Calculated properties

ZrCl4 (space group P2/c) / HSE06+D3 / lattice constant a 6.281 Å / lattice constant b 7.316 Å / lattice constant c 6.183 Å / cell angle β 109.04 degrees; vs lab value: a = 6.361, b = 7.407, c = 6.256 Å (X-ray diffraction, on the paper's own axes)
lawrencite (FeCl₂) (space group R-3m) / AM05 (remark: it relaxed far from the starting structure) / lattice constant a 3.447 Å / lattice constant c 26.885 Å; vs lab value: a = 3.593, c = 17.6 Å (CdCl2 type, 298 K)
tetragonal spinel ZnMn₂O₄ / optB88-vdW (remark: without LO-TO splitting) / top optical phonon 646 cm-1; vs lab value: highest zone-centre phonon 679 cm⁻¹ (tetragonal spinel, ceramic, 300 K, micro-Raman scattering)
perovskite BaZrS₃ (space group Pnma), on the r2SCAN+rVV10 structure / r²SCAN / electronic permittivity 8.26
CoS₂ (space group Pa-3) / r²SCAN+D3 / isotropic shear modulus 72.1 GPa / isotropic Young's modulus 181 GPa / isotropic Poisson's ratio 0.255 / elastic constant C11 204 GPa / elastic constant C12 82.4 GPa / elastic constant C13 82.4 GPa
vacancy-ordered double perovskite Rb₂SnBr₆ / PBE / calculated least direct gap 1.32 eV
Heusler Ni2HfAl (space group Fm-3m) / r²SCAN+D3 / volume 13.6 Å³/atom
Pb₂O₃ (space group P2₁/c) / PBE / energy of formation -0.93 eV/atom; vs lab value: formation enthalpy -491.7 kJ/mol (298 K)
millerite (NiS) / optB86b-vdW / volume 13.6 Å³/atom; vs lab value: volume 13.96 Å³/atom (diffraction)
pyrite-type CoSe₂ / HSE06 / energy of formation -0.39 eV/atom; vs lab value: formation enthalpy -105.5 kJ/mol (298.15 K, selected mean of calorimetric and electrochemical cell values)
FeSb₂O₄ (space group P4₂/mbc) / BLYP / energy of formation -1.22 eV/atom
CaZnOS (space group P63mc) / vdW-DF-cx / volume 17.1 Å³/atom
SrIn₂As₂ (space group P6₃/mmc) / revPBE / volume 30.2 Å³/atom
K2CrO4 (space group Pnma) / PBE+U (remark: of the electrons alone, at long wavelengths) / refractive index 1.64 / birefringence 0.0149; vs lab value: refractive index 1.7261 (tarapacaite, anisotropic crystal)
pyrite-type PtSb₂, on the HSE06 structure / r²SCAN with spin-orbit coupling / calculated band gap 0.07 eV; vs lab value: band gap 0.07 eV (295 K)
3C-SiC (space group F-43m) / PBEsol, Reuss's bound at 300 K, on the crystal relaxed again in that / bulk modulus 216 GPa; vs lab value: bulk modulus 224 GPa (β (cubic))
rutile TiO2 (space group P42/mnm) / optB88-vdW / elastic constant C33 481 GPa / elastic constant C44 119 GPa / elastic constant C66 222 GPa; vs lab value: C33 483.95 GPa (rutile, single crystal, 298 K), C44 124 GPa (rutile, 298 K), C66 194.8 GPa (rutile, single crystal, 298 K, adiabatic)
Tl₃AsS₄ (space group Pnma), on the r2SCAN+rVV10 structure / CAM-B3LYP / calculated least direct gap 4.84 eV; vs lab value: band gap 1.8 eV
rhombohedral CrBr₃ / rVV10 / energy of formation -0.78 eV/atom; vs lab value: formation enthalpy -427 kJ/mol (298 K)
Sc₂Co (space group I4/mcm) / PBEsol / spin moment of Sc 0.00 μB / spin moment of Co 0.00 μB
cubic SiB₆ / optB88-vdW (remark: from a calculation that gave no moduli) / elastic constant C11 400 GPa / elastic constant C12 23.2 GPa / elastic constant C13 23.2 GPa / elastic constant C33 400 GPa / elastic constant C44 -6.1 GPa / elastic constant C66 -6.1 GPa
CdI2-type MgI2 (space group P-3m1) / HSEsol / calculated least direct gap 4.78 eV
AuGa₂ (space group Fm-3m) / BLYP / elastic constant C33 56.5 GPa / elastic constant C44 16.8 GPa / elastic constant C66 16.8 GPa
Mo₂BC (space group Cmcm) / HSE06 / volume 10.1 Å³/atom
CdI2-type TiTe₂ / r²SCAN-L / net moment 0.00 μB/atom
corundum (Al₂O₃) / rVV10 / isotropic shear modulus 143 GPa / isotropic Young's modulus 356 GPa / isotropic Poisson's ratio 0.241 / elastic constant C11 446 GPa / elastic constant C12 148 GPa / elastic constant C13 106 GPa; vs lab value: shear modulus 163 GPa (trigonal, polycrystal, 293 K), Young's modulus 390 GPa (99.5% Al2O3 ceramic), Poisson's ratio 0.26 (FP alumina fibre), C11 496.8 GPa (single crystal, 300 K), C12 160 GPa (sapphire (corundum), 298 K), C13 116 GPa (trigonal (rhombohedral), single crystal)
B31 NiSi / r²SCAN0 / bulk modulus 196 GPa; vs lab value: bulk modulus 165 GPa (powder, 300 K, synchrotron X-ray diffraction in a diamond anvil cell)
layered perovskite Sr₂Nb₂O₇ (space group Cmc2₁) / r²SCANh / calculated least direct gap 4.24 eV; vs lab value: band gap 4.1 eV ((110) layered perovskite)
C15 NbCr₂ (space group Fd-3m) / LAK / energy of formation 0.23 eV/atom; vs lab value: formation enthalpy -5 kcal/mol (298 K)
Cs3Sb2I9 (space group P-3m1) / HSEsol / energy of formation -0.98 eV/atom
BaGd2CuO5 (space group Pnma) / r²SCAN (remark: in its own antiferromagnetic order) / net moment 0.00 μB/atom
Y-211 (BaY₂CuO₅), on the r2SCAN+D4 structure / HSE06 (remark: on the structure from r²SCAN+D4, of the electrons alone, at long wavelengths) / refractive index 2.05 / birefringence 0.0538